DFT results

Formula  Space group  Case  Theory  Remark  Result  experimental value
ordered Sn<sub>0.5</sub>Ge<sub>0.5</sub>O<sub>2</sub>  Cmmm, No. 65  -  SevenNet-l3i5+D3(BJ) (machine-learned potential)  -  bulk modulus B<sub>0</sub> 202 GPa  -
ordered GaSb<sub>0.75</sub>P<sub>0.25</sub>  P-43m, No. 215  selenium at the antimony position (Se<sub>Sb</sub>), 16.7% Se  DFT (r2SCAN)  -  electronic density of states near the Fermi level (within about 0.4 eV) 0.163 states/eV per atom  -
antimony tribromide (SbBr<sub>3</sub>)  R-3, No. 148  nanosheet, 3 layers  PET-OMAD-S+D3(BJ) (machine-learned potential)  -  energy of cleavage 0.3 J/m²  -
HgTe  F-43m  (110) surface, 7.1 Å film  optB88-vdW  -  ionisation energy 5.1 eV  HgTe (F-43m): ionisation energy 5.5 eV (photoelectric threshold)
(100) RuCoSi<sub>2</sub> surface  P2<sub>1</sub>, No. 4  9.1 Å film  DFT (PBE)  -  electronic density of states near the Fermi level (within about 0.2 eV) 0.487 states/eV per atom; max. atomic spin moment m<sub>s</sub> 0.000 Bohr magnetons  -
ordered GaTe<sub>0.25</sub>Se<sub>0.75</sub>  -  nanosheet  PBE+D3(BJ)  doubtful  ionisation energy 5.6 eV  -
ordered In<sub>0.5</sub>Ga<sub>0.5</sub>P<sub>0.75</sub>As<sub>0.25</sub>  Amm2, No. 38  -  DFT (PBE)  -  harmonic mean of the directional hole effective masses 0.092 m0  -
ordered NaBr<sub>0.5</sub>Cl<sub>0.5</sub>  P4/mmm, No. 123  -  DFT (PBEsol)  -  theoretical density 2.795 g/cm^3; avg. NN distance r<sub>NN</sub> 2.881 Å; average distance from Cl to its 6 nearest neighbors 2.883 Å; average distance from Br to its 6 nearest neighbors 2.883 Å  -
(11-20) ordered Zn<sub>0.5</sub>Hg<sub>0.5</sub>Te surface  R3m, No. 160  4.5 Å film  r2SCAN+rVV10  -  ionisation energy 5.4 eV  -
Ti2NbMoN4  P-3m1  -  DFT (PBE)  -  electronic density of states near the Fermi level (within about 0.4 eV) 0.590 states/eV per atom  -
pyrite-type copper disulfide  -  neutral sulfur vacancy defect (Vac<sub>S</sub>), 24-atom cell  DFT (PBEsol)  -  electronic density of states near the Fermi level (within about 0.4 eV) 0.525 states/eV per atom  -
hexagonal zinc telluride  P6<sub>3</sub>mc, No. 186  -  DFT (PBEsol)  -  computed energy band gap 1.3 eV  ZnTe (P63mc): band gap 2.3 eV (nanostructure, micro-photoluminescence of single nanowires at room temperature)
NbWSe3Te  P3m1  neutral W-on-Se antisite (site 1 of 3), 24-atom cell  rVV10  -  electronic density of states near the Fermi level (within about 0.4 eV) 0.638 states/eV per atom  -
SnPtTe<sub>4</sub>  -  slab cut parallel to the (110) plane, about 11 Å thick ({100} on the underlying cubic axes), with Hf for the outermost Pt  DFT (PBEsol)  -  avg. NN distance r<sub>NN</sub> 2.746 Å; geometric thickness (center to center of the outermost atoms) 9.227 Å; nearest-neighbour separation between a substitutional atom and the host film 2.739 Å  -
(001) Ni<sub>3</sub>Al<sub>4</sub> surface  C2/m, No. 12  6.2 Å film  DFT (PBEsol)  -  specific surface energy 2.3 J/m²  -
SnSb<sub>2</sub>Te<sub>4</sub>  R-3m, No. 166  nanosheet, 2 layers  rev-vdW-DF2  -  energy of cleavage 0.3 J/m²  -
ordered SrHf<sub>0.5</sub>Zr<sub>0.5</sub>O<sub>3</sub>  I4/m, No. 87  nitrogen at the oxygen position (N<sub>O</sub>) (2-fold site), 1 in 18  DFT (PBE)  -  total spin moment per cell 1 Bohr magnetons; max. atomic spin moment m<sub>s</sub> 0.561 Bohr magnetons  -
ordered Ge<sub>0.7</sub>Sn<sub>0.3</sub>  Imm2, No. 44  -  PET-OMat-S (machine-learned potential)  -  modulus of rigidity (Hill average) 32.62 GPa; Young's modulus (Voigt–Reuss–Hill average) 79.91 GPa; highest Gamma-point phonon wavenumber of the calculated cell 257.1 cm^-1; Voigt-Reuss-Hill Poisson ratio ν<sub>VRH</sub> 0.225; theoretical Vickers hardness (H<sub>v</sub>, empirical model) 4.926 GPa; aggregate compressional wave velocity V<sub>P</sub> 4.194 km/s  -
NbWS<sub>2</sub>Se<sub>2</sub>  Cm, No. 8  -  PBE+D3(BJ)  -  electronic density of states near the Fermi level (within about 0.4 eV) 0.430 states/eV per atom; enthalpy of mixing ΔH<sub>mix</sub> from the Cm end members WSSe and NbSSe 0.766 meV/atom  -
Ca<sub>4</sub>Zr<sub>4</sub>S<sub>7</sub>O<sub>5</sub>  P1, No. 1  -  DFT (PBE)  doubtful  electron effective mass 2.06 m0  -
Co<sub>3</sub>NiSi<sub>2</sub>  Pm, No. 6  -  DFT (LDA)  -  computed energy band gap 0.0 eV  -
molybdenum mononitride (MoN)  -  slab cut parallel to the (11-20) plane, about 9 Å thick  hybrid DFT (HSE06)  -  computed energy band gap 0.0 eV  -
IrNi2Cu  Pmmm  (110) surface, 8.5 Å film  DFT (LDA)  -  magnetic moment 0.2 μB/atom  -
In<sub>3</sub>AsSb<sub>2</sub>  P3m1, No. 156  neutral indium vacancy defect (Vac<sub>In</sub>) (next to 4 Sb), 24-atom cell, from the pure elements  DFT (PBEsol)  -  defect formation energy 2.2 eV  -
TaNbCN  Pmm2  W substituting for Nb, 1 in 8  PET-OMAD-S (machine-learned potential)  -  substitution energy E<sub>sub</sub> 0.6 eV  -
(010) InGaAlN<sub>3</sub> surface  Cm, No. 8  9.7 Å film  DFT (PBE)  -  ionisation energy 5.4 eV  -
ordered YTa<sub>0.5</sub>Nb<sub>0.5</sub>O<sub>4</sub>  P2, No. 3  -  DFT (PBEsol)  -  theoretical density 6.652 g/cm^3; avg. NN distance r<sub>NN</sub> 1.973 Å; unit-cell edge length a 5.099 Å; lattice parameter b 5.406 Å; lattice constant c 5.283 Å; lattice angle β of the conventional cell 96.48 degrees  -
(100) YNi<sub>2</sub>Si<sub>2</sub> surface  I4/mmm, No. 139  7.8 Å film  DFT (r2SCAN)  doubtful: it includes the strain energy of another functional's geometry  specific surface energy 1.9 J/m²  -
HfSSe  -  neutral antisite selenium on the sulfur sublattice (Se<sub>S</sub>) (site 1 of 3) in a sheet, 27-atom cell  DFT (LDA)  -  ionisation energy 5.8 eV  -
orthorhombic chromium monoboride  -  -  MACE-MPA-0 (machine-learned potential)  -  E<sub>f</sub> -0.6 eV atom⁻¹  formation enthalpy -75.4 kJ/mol, or -0.391 eV/atom (orthorhombic)
4H-gallium selenide  -  nanosheet, 1 layer  DFT (PBE)  -  ionisation energy 5.8 eV  GaSe (phase not stated): ionisation energy 5.4 eV
(11-20) Al<sub>3</sub>PAs<sub>2</sub> surface  P3m1, No. 156  4.0 Å film  hybrid DFT (HSE06)  -  ionisation energy 6.2 eV  -